First-principles data

[optB88-vdW] ScTiMn4 (space group F-43m): volume = 13.1 Å³/atom
[vdW-DF2] Sc3RhNi2 (space group P4/mmm): volume = 17.1 Å³/atom
[r2SCAN] MgMoTeO6 (space group P312): volume = 11.8 Å³/atom; vs measured: MgMoTeO6 (P21212): volume 13.12 Å³/atom (296 K, diffraction)
[r2SCAN] MgCd4Te5 (space group R3m), +1.5% uniaxial strain along [1-100]: volume = 35.1 Å³/atom
[HSE06] Al3GaPNAs2 (space group Amm2): volume = 18.9 Å³/atom
[r2SCAN] CdHg2Zn2Te5 (space group R3m): volume = 32.6 Å³/atom
[MS1] ZrTiPt2Si2 (space group P-4m2): volume = 17.8 Å³/atom
[r2SCAN] BaMg2Sb2 (space group C2/c): volume = 32.1 Å³/atom; vs measured: BaMg2Sb2 (P-3m1): volume 31.92 Å³/atom (diffraction)
[AM05] Y2NiZnSi2 (space group Pmm2), at 10 GPa (remark: doubtful: it relaxed to a cell whose proportions differ from the given one's by over 8%): volume = 16.4 Å³/atom
[r2SCAN] YIrAl4Si2 (space group P4/mmm): volume = 17.7 Å³/atom
[WC] KRbNa2S2 (space group P4mm): volume = 26.7 Å³/atom
[r²SCAN+SOC] MoHfTaC3 (space group Imm2): volume = 11.2 Å³/atom
[HSE06] Au3AgNi2 (space group P4/mmm) (remark: doubtful: the cell isn't fully relaxed): volume = 15.6 Å³/atom
[HSE12s] In8SnPb (space group C2/m), -1.6% biaxial strain in the (010) plane: volume = 26.9 Å³/atom
[HISS] Nb3Pb (space group Cmcm): volume = 19.1 Å³/atom; vs measured: Nb3Pb (Pm-3n): volume 18.30 Å³/atom (diffraction)
[HSE06] Ti2WB6 (space group R-3m): volume = 8.4 Å³/atom
[optB86b-vdW] CuNi2Si (space group P4/mmm): volume = 11.0 Å³/atom
[optB88-vdW] Sr3GeN3 (space group R-3): volume = 19.2 Å³/atom
[r2SCAN] Rb2YSbTe4 (space group P2/m): volume = 37.8 Å³/atom
[WC] TaAgGe2 (space group P4/nmm): volume = 16.5 Å³/atom
[r²SCAN+D3(BJ)-ATM] CsKAg2ZrS4 (space group P2), -1.2% biaxial strain in the (010) plane: volume = 27.2 Å³/atom
[r²SCAN+D4] KCuCl2 (space group I-42d), +1.5% biaxial strain in the (001) plane: volume = 23.7 Å³/atom
[PBEsol] Pt3CuAl2 (space group P4/mmm): volume = 13.9 Å³/atom
[PBEsol] NiAs-type MgTe (space group P63/mmc): volume = 25.8 Å³/atom; vs measured: MgTe (P63mc): volume 33.00 Å³/atom (diffraction)
[EAM (force field)] MoNi5 (space group Cmmm), at 8 GPa: volume = 11.0 Å³/atom
[PBEsol] L12 Pd3Sn (space group Pm-3m), -1.5% biaxial strain in the (111) plane: volume = 15.4 Å³/atom; vs measured: unstrained Pd3Sn (Pm-3m): volume 15.71 Å³/atom (diffraction)
[SevenNet-l3i5 (machine-learned potential)] LaTaO4 (space group C2/c): volume = 14.1 Å³/atom; vs measured: LaTaO4 (Cmc21): volume 13.72 Å³/atom (diffraction)
[HSE06] La3YPSbBi2 (space group Pm): volume = 32.4 Å³/atom
[PBEsol] Zn2SSe (space group P3m1): volume = 20.7 Å³/atom
[HSE06] MnAlF5 (space group Immm): volume = 12.3 Å³/atom; vs measured: MnAlF5 (Cmcm): volume 12.03 Å³/atom (diffraction)
[r²SCAN+D3(BJ)-ATM+SOC] LuScIn2N4 (space group I4/mmm), at 8 GPa: volume = 12.0 Å³/atom
[PBEsol] MnFe5P (space group P4/mmm) (remark: doubtful): volume = 11.0 Å³/atom